Computed values

| crystal | space group | system | theory | remark | result | experiment |
|---|---|---|---|---|---|---|
| rocksalt YS | Fm-3m | - | r²SCAN+D4 | - | bulk modulus 103 GPa | bulk modulus 93 GPa |
| GaSb | - | - | HSE06+D3 | - | TO phonon frequency at Γ 238 1/cm | zone-centre TO phonon 230 cm⁻¹ (300 K) |
| SrSn2Se4 | Fdd2 | r2SCAN+rVV10 optimized structure | HSE06 with spin-orbit coupling | it relaxed far from the starting structure | calculated Eg^dir 1.91 eV | - |
| Ag5SbS4 | Cmc21 | - | DFT (PBEsol) | - | volume 20 Å3/atom | volume 21.06 Å³/atom (diffraction) |
| CrF3 | R-3c | - | r²SCAN+U | - | spin magnetic moment of Cr 2.40 Bohr magnetons | ordered moment 3 μB (rhombohedral VF3 type, for Cr, neutron diffraction) |
| BaB6 | Pm-3m | - | optB88-vdW | - | formation enthalpy -0.5 eV atom⁻¹ | formation enthalpy -79.6 kcal/mol (298 K) |
| CrB | Cmcm | - | PBE+D3 | - | magnetic moment per atom 0.0 μB per atom | - |
| Ba2GdNbO6 | I4/m | - | revPBE | - | spin magnetic moment of Gd 6.79 Bohr magnetons | - |
| EuMnO3 | Pnma | - | revPBE+D3 | - | spin magnetic moment of Eu 6.27 Bohr magnetons; spin magnetic moment of Mn 2.78 Bohr magnetons | - |
| cubic BaF2 | Fm-3m | - | DFT-LDA | - | shear modulus of a randomly oriented polycrystal 27.7 GPa; E_iso 73.7 GPa; ν (polycrystalline) 0.329; elastic stiffness constant C11 106 GPa; elastic stiffness constant C12 54.8 GPa; elastic stiffness constant C13 54.8 GPa | shear modulus 25.1 GPa (fluorite), Young's modulus 65.6 GPa (295 K, Hill average of single-crystal elastic constants), Poisson's ratio 0.3, C11 91.99 GPa (single crystal, 298 K), C12 40.3 GPa (fluorite, single crystal) |
| SrMg3SiN4 | I4_1/a | - | DFT (PBE) | - | calculated Eg^dir 2.74 eV | - |
| half-Heusler TiCoSb | - | - | vdW-DF-cx | - | bulk modulus 155 GPa | - |
| LaRhO3 | Pnma | on the r2SCAN structure | DD-RSH-CAM with spin-orbit coupling | - | calculated Eg^dir 2.57 eV | band gap 1.35 eV |
| wolframite-type MgMoO4 | - | - | revPBE+D3 | - | volume 11 Å3/atom | MgMoO4 (C2/m): volume 13.23 Å³/atom (293 K, diffraction) |
| MnP-type PdGe | - | - | PBE0 | - | volume 16 Å3/atom | volume 15.75 Å³/atom (diffraction) |
| NdTe2 | P4/nmm | - | r²SCAN+rVV10 | - | volume 31 Å3/atom | volume 29.30 Å³/atom (diffraction) |
| CsLiSO4 | Pnma | - | DFT (PBE) | - | formation enthalpy -1.9 eV atom⁻¹ | - |
| NaCeP2Se6 | P2_1/c | - | HSE06+D3 | - | volume 24 Å3/atom | volume 25.52 Å³/atom (293 K, diffraction) |
| rock-salt RbF | Fm-3m | - | HSE06 hybrid DFT | - | lattice parameter along the a axis 5.692 angstrom | a = 5.652 Å (fcc, 298 K) |
| alpha-Bi2O3 | P21/c | - | r²SCANh | - | volume 17 Å3/atom | volume 16.51 Å³/atom (diffraction) |
| GaAs | - | - | r²SCANh | - | formation enthalpy -0.5 eV atom⁻¹ | formation enthalpy -17 kcal/mol (298 K) |
| tetragonal scheelite BiVO4 | I41/a | - | PBE+D3 | - | high-frequency dielectric constant 7.03 | - |
| chalcopyrite CuAlS2 | - | - | r²SCAN+D4 | - | lattice parameter along the a axis 5.274 angstrom; c-axis lattice parameter 10.440 angstrom | a = 5.323 Å |
| Al2W3O12 | Pbcn | - | HSE06+D3 | D3 may have made this false | lattice parameter along the a axis 12.472 angstrom; lattice constant b 9.019 angstrom; c-axis lattice parameter 9.097 angstrom | - |